Simulation summary

r2SCAN gives the (10-10) surface of K2Pb2Ge2O7 (P-3) (10.0 Å film) an E_vac − E_VBM of 4.95 eV.
HSE06@PBE predicts that the (010) surface of MgZnO2 (Pmc21) (16.8 Å film) has an E_vac − E_VBM of 6.54 eV.
LDA predicts that the (010) surface of InAl3P2As2 (Cm) (10.0 Å film) has an E_vac − E_VBM of 5.52 eV.
r2SCAN predicts that the CuCd2InSe4(0 1 0) surface (Cm, monoclinic) (4.2 Å film) has an E_vac − E_VBM of 5.28 eV.
HISS+SOC gives the CsAuSe3(0 0 1) surface (C2/c, monoclinic) (10.6 Å film) an E_vac − E_VBM of 5.76 eV.
r2SCAN predicts that the rock-salt KBr(0 0 1) surface (9.8 Å film) has an E_vac − E_VBM of 6.25 eV. Measurements on KBr (Fm-3m) find an ionisation energy of 8.37 eV (photoelectric threshold).
PBEsol predicts that the Zn2OSe(1 1 0) surface (I-42d, tetragonal) (7.2 Å film) has an E_vac − E_VBM of 5.73 eV.
r2SCAN gives a 2D form of Bi2Se2Te (remark: doubtful) an E_vac − E_VBM of 5.69 eV.
PBEsol gives the InBiTe2(11-20) surface (R3m, rhombohedral) (11.0 Å film) an E_vac − E_VBM of 4.24 eV.
HSE06 predicts that the CuZnAs(1 1 0) surface (F-43m, cubic) (4.1 Å film) (remark: doubtful: this k-mesh is coarse for a metal) has an E_vac − E_VBM of 4.10 eV.
HSE06 gives the Mg2HgZnTe4(11-20) surface (P3m1, trigonal) (6.7 Å film) an E_vac − E_VBM of 5.97 eV.
MS-PBEl predicts that the (100) surface of Mg3S2Se (Immm) (9.3 Å film) has an E_vac − E_VBM of 4.95 eV.
HSE06 predicts that the Mg4ZnSe5(1 0 0) surface (I-4m2, tetragonal) (8.3 Å film) has an E_vac − E_VBM of 6.75 eV.
r2SCAN predicts that a film with its surfaces parallel to the (001) planes of RhAsTe (about 12 Å thick, with Sb for the outermost As) has an E_vac − E_VBM of 4.92 eV.
PBEsol gives the SrTiF6(11-20) surface (R-3m, rhombohedral) (7.2 Å film) an E_vac − E_VBM of 9.46 eV.
r2SCAN predicts that the KAsF6(0 0 1) surface (C2/m, monoclinic) (4.2 Å film) has an E_vac − E_VBM of 10.01 eV.
TM gives the AgTlI2(1 0 1) surface (I4/mcm, tetragonal) (11.1 Å film) an E_vac − E_VBM of 5.68 eV.
r2SCAN predicts that the BaSrTe2(1 1 0) surface (P4/mmm, tetragonal) (6.8 Å film) has an E_vac − E_VBM of 4.59 eV.
optB86b-vdW predicts that the sphalerite ZnTe(1 1 0) surface (8.6 Å film) has an E_vac − E_VBM of 5.32 eV. In the lab, it shows an ionisation energy of 5.76 eV ((110) face).
PBEsol predicts that a film with its surfaces parallel to the (11-20) planes of CuIrS2 (about 14 Å thick (on the ordered crystal's own axes)) has an E_vac − E_VBM of 5.20 eV.
mBEEF predicts that the SrS3(1 0 0) surface (P-421m, tetragonal) (6.7 Å film) has an E_vac − E_VBM of 5.85 eV.
HISS predicts that the K2PdS2(1 0 0) surface (Immm, orthorhombic) (7.2 Å film) has an E_vac − E_VBM of 3.22 eV.
r2SCAN gives the In3Ga2Sb5(1 0 0) surface (I-4m2, tetragonal) (6.7 Å film) an E_vac − E_VBM of 4.71 eV.
PBEsol gives the In5P4As(1 0 0) surface (I-4, tetragonal) (18.7 Å film) an E_vac − E_VBM of 4.67 eV.